r2SCAN predicts that a Sr-for-La substitution (Sr_La) (site 3 of 4) in La1 P2 in Cc (1-in-8 replacement) has a substitutional energy of 1.74 eV. HSE06 predicts that a neutral Bi-on-Ti antisite in Ti6InBi in Pm-3 (32-atom cell, from the pure elements) (remark: doubtful: it includes the strain energy of another functional's geometry) has an E_form of 0.14 eV. HSE06 predicts that a Si-for-Ga substitution (Si_Ga) (site 1 of 2) in Al1 As3 B1 Ga1 in Pm (1-in-4 replacement) has a computed largest energy gap near the Fermi level of 1.228 eV and a computed E_gap (HOMO-LUMO) of 0.000 eV. B1WC predicts that As2 Se6 Sn3 in P-3 has a computed largest energy gap near the Fermi level of 0.618 eV and a computed E_gap (HOMO-LUMO) of 0.618 eV. HSE06 gives Ga1 In6 P7 in Imm2 a computed largest energy gap near the Fermi level of 1.469 eV and a computed E_gap (HOMO-LUMO) of 1.469 eV. r2SCAN predicts that substitutional Cr (Cr_Ti) (11-fold site) in Ti in P6/mmm (1-in-36 replacement) has a cell length a of 4.559 Å, a c-axis length of 2.808 Å, an average distance from the dopant site to its 11 nearest neighbors of 2.817 Å and a relative change in volume per atom of -0.955 %. EAM (force field) predicts that the (100) face of Al1 Au3 Pd4 in I4/mmm (slab thickness = 10.2 Å) has a surface formation energy of 1.31 J/m^2. r2SCAN predicts that a (101) film of VPd3Cu2 (about 13 Å thick ({301} on the underlying tetragonal axes), with Ag for the outermost Cu) has a work function φ of 4.36 eV. r2SCAN predicts that OsSbTe in P21/c has a cell length a of 6.663 Å, a lattice constant b of 6.565 Å and a c-axis length of 6.734 Å. PET-OMat-S (machine-learned potential) predicts that an Au-for-Pt substitution (Au_Pt) (next to 8 Cr and 4 Pt) in Cr5 Pt3 in Cmmm (1-in-12 replacement) has a substitutional energy of 1.18 eV. rMS-RPBEl gives the (10-10) face of Au1 Ba1 Mg1 in P-62m (slab thickness = 21.0 Å) (remark: doubtful: it includes the strain energy of another functional's geometry) a surface formation energy of 0.51 J/m^2. rev-vdW-DF2 gives the neutral Al vacancy (V_Al) in Al1 Pd1 Pt1 in Pnma (periodic cell with 24 atoms) an electronic DOS in a window of about ±0.4 eV centered on the Fermi energy of 0.388 states/eV per atom. HSE06 predicts that an Ir-for-Mg substitution (Ir_Mg) in wurtzite MgSe (1-in-36 replacement) has a computed largest energy gap near the Fermi level of 2.176 eV, a computed E_gap (HOMO-LUMO) of 2.176 eV, a total magnetic moment per cell of 3 Bohr magnetons and a maximum site-projected spin moment of 1.923 Bohr magnetons. When undoped MgSe (zinc blende, F-43m) is measured, the band gap is 4.05 eV (300 K). r2SCAN gives the (110) surface of PdAl4Si in I41/amd (6.3 Å film) a work function φ of 4.53 eV. PBEsol gives Gd1 K1 Te4 in P4/nbm a cell length a of 6.744 Å, a c-axis length of 8.768 Å, a mass density of 5.886 g/cm³, a ⟨d_NN⟩ of 3.004 Å and a separation of the closest pair of atoms of 2.810 Å. Measurements on Gd1 K1 Te4 (P4/nbm) find a = 6.843, c = 8.676 Å (diffraction). BEEF-vdW gives the (11-20) face of Ag1 S6 Ti3 in R-3 (slab thickness = 11.7 Å) a work function φ of 5.64 eV.